Calculated properties

Compound  Symmetry  Case  Theory  Remark  Highest zone-center phonon frequency [cm-1]  measured
Ge7STe6  R-3m  -  GGA-PBEsol  without LO-TO splitting  204  -
Ba2CdCu  R3m  on the lattice of Ba2AgCu  GGA-PBEsol  without LO-TO splitting  164  -
Ga6P3As2Sb  P3m1  -  GGA-PBEsol  without LO-TO splitting  368  -
ordered In0.75Ga0.25P0.75As0.25  Pm  ε_biax = -1.5% in the (001) plane  r²SCAN  without LO-TO splitting  354  -
FeAu  P4/nmm  -  HSE  without LO-TO splitting  240  -
AgCuAl  P-6m2  -  HSE  without LO-TO splitting  278  -
In3Ga2B2P7  R3m  -  GGA-PBEsol  without LO-TO splitting  711  -
MgNiTh2N4  Pmm2  -  PET-MAD-S 1.6 (machine-learned potential)  without LO-TO splitting  602  -
ordered In0.2Ga0.6Al0.2Sb  R3m  ε_biax = -1% in the (0001) plane  PET-OMat-S (machine-learned potential)  without LO-TO splitting  312  -
GeSi5C6  Pmm2  -  GGA-PBEsol  without LO-TO splitting  893  -
Cs2KAlCl6  Fm-3m  -  r²SCAN  without LO-TO splitting  338  -
Co2WAl  P4/mmm  -  GGA-PBEsol  without LO-TO splitting  363  -
ordered Ba0.5Ca0.5S  P6_3/mmc  -  N12  without LO-TO splitting  308  -
CaF2-type PtGa2  -  uniaxial strain ∥ [001]: -1%  r²SCAN  without LO-TO splitting  171  -
3R-MoS2  -  at 4 GPa  PET-MAD-S 1.6+D3(BJ) (machine-learned potential)  without LO-TO splitting  447  MoS2 (P63/mmc) at ambient pressure: highest zone-centre phonon 470 cm⁻¹ (300 K, infrared reflectivity)
BeCdSn2As4  I-4  -  r²SCAN  without LO-TO splitting  473  -
KLiSe  P4/nmm  at 1.5 GPa  GGA-PBEsol  without LO-TO splitting  390  -
Ti3WRu4  Pmmm  -  GGA-PBEsol  without LO-TO splitting  277  -
CdBi2SiN4  I-42m  at 10 GPa  HSE  without LO-TO splitting  807  -
Nb2Ru  P-3m1  -  r²SCAN  without LO-TO splitting  246  -
Mo3Ir  Pm-3n  at 2.5 GPa  HSEsol  without LO-TO splitting  234  -
Mg2PbSiP4  I-4  with the lattice vectors of Mg2PbSiAs4  GGA-PBEsol  without LO-TO splitting  400  -
Sn7C  P-43m  -  GFN1-xTB (tight binding)  without LO-TO splitting  484  -
Cd2SnO4  C2/m  -  r²SCAN  without LO-TO splitting  650  -